Calculated properties

* Ni₈GeSi₂ [Immm]: PBEsol+DMFT at 600 K with a fixed double counting smaller of the magnetic-ion shares of the valence and conduction band edge states in DMFT, taken as 0 when no gap exists or a wide band sets it 0.00 %
* C14 Laves phase ScTc₂ [P6₃/mmc]: r²SCAN shear modulus μ 34 GPa, tensile modulus 95 GPa
* Cu₃AsTe₄ [I4̄2m]: HSE06 with spin-orbit coupling E_g(HSE06) − E_g(HSE06+SOC) 0.00 eV
* FeSbTe [P2₁/c], NSP calculation: r²SCAN formation energy per atom 0.03 eV atom⁻¹
* wolframite-type MnMoO₄ [P2/c]: r²SCAN cell volume per atom 11.2 Å³ per atom; vs observed: MnMoO4 (C2/m): volume 14.23 Å³/atom (diffraction)
* WSi2O6 [C2/c]: r²SCAN+U (remark: the magnetic order is undecided) magnetic moment 0.22 μ_B/atom
* FeC2O4·2H2O [C2/c]: r²SCAN+rVV10 crystallographic density D_x 2.54 g/cm^3, decomposition energy (negative if stable) 46 meV/atom, E_coh 4.78 eV atom⁻¹
* MgTe₂O₅ [Pbcn]: r²SCAN+rVV10 crystallographic density D_x 5.21 g/cm^3, decomposition energy (negative if stable) 12 meV/atom, E_coh 4.29 eV atom⁻¹
* Cd₃BeTe₄ [I4̄2m]: r²SCAN+rVV10 cell volume per atom 31.1 Å³ per atom
* Ag2BeSnS4 [I-4]: r²SCAN+rVV10 magnetic moment 0.00 μ_B/atom
* Fe₃Cu [Pm3̄m], (2 2 1) surface plane: r²SCAN WF 4.35 eV
* SmGa₂ [P6/mmm], (101̄2) surface plane: r²SCAN WF 3.43 eV
* ZrTi₂Ge [Cmcm]: r²SCAN largest site-resolved magnetic moment 0.62 μ_B, net magnetization 0.00 T, absolute spin polarisation at the Fermi level 0.00 %, energy gain of the FM state over the most stable alternative spin configuration -13 meV per magnetic atom
* LaIn₃S₆ [P2₁/m]: r²SCAN formation energy per atom -1.18 eV atom⁻¹
* KBaI3 [R3c]: AFQMC on cohesion (against r²SCAN+rVV10) ΔE_coh (AFQMC − DFT) -0.06 eV atom⁻¹
* Ba₂H₃I [P3̄m1]: the RPA on formation and cohesion (on r²SCAN's orbitals) cohesive energy in the random-phase approximation 3.00 eV atom⁻¹, formation energy in the random phase approximation -1.05 eV atom⁻¹
* Pd₃Te₄ [C2/m], (2 0 1̄) surface plane: r²SCAN+rVV10 surface energy γ 0.44 J/m^2
* RbAg2I3 [Cmcm]: r²SCAN+rVV10 K_0 16 GPa
* kotoite-type Cd₃(BO₃)₂: an optimally tuned hybrid (PBE-based, with a spin-orbit correction) calculated difference between the minimum direct gap and the fundamental gap with the optimally tuned hybrid functional 0.00 eV
* Mn₅Co₆Ga [P3̄m1], (101̄2) surface plane: r²SCAN surface energy γ 2.21 J/m^2
* Sc7Ni2Te2 [Imm2]: r²SCAN energy liberated on incorporation of H₂ 2.24 eV per molecule, H₂ mass uptake (step 1) 0.59 %
* Mg₂TaN₃ [C2/c]: r²SCAN crystallographic density D_x 6.14 g/cm^3, E_coh 5.61 eV atom⁻¹
* MgNi2Si2 [I4/mmm]: r²SCAN shear modulus μ 31 GPa, tensile modulus 85 GPa
* CrB-type NbB [Cmcm]: r²SCAN shear modulus μ 210 GPa, tensile modulus 502 GPa
* melilite Sr₂CoSi₂O₇: r²SCAN+U crystallographic density D_x 4.01 g/cm^3, decomposition energy (negative if stable) -17 meV/atom
* Heusler Co2MnGa [Fm-3m]: r²SCAN cell volume per atom 11.4 Å³ per atom
* Dy₄NiZn [F4̄3m], (1 1 1) surface plane, NSP calculation: r²SCAN surface energy γ 1.14 J/m^2
* mullite-type Al₅O₆(BO₃): r²SCAN K_0 174 GPa; vs observed: bulk modulus 148 GPa (ceramic, 99% dense)
* RbTmW₂O₈ [C2/c]: HSE06 formation energy per atom -2.57 eV atom⁻¹
* Pt₂SnSb₃ [P2₁], (1 0 0) surface plane: r²SCAN surface energy γ 0.83 J/m^2
* NaHfSe₂ [R3̄m]: r²SCAN crystallographic density D_x 6.74 g/cm^3, decomposition energy (negative if stable) 40 meV/atom, DOS(E_F) 0.36 per eV per atom
* K₂Pb₃MnO₈ [R3m]: HSE06 Young's modulus calculated with HSE06 46 GPa, shear modulus μ 17 GPa, bulk modulus (K) 59 GPa, longitudinal sound velocity v_L 3.706 km/s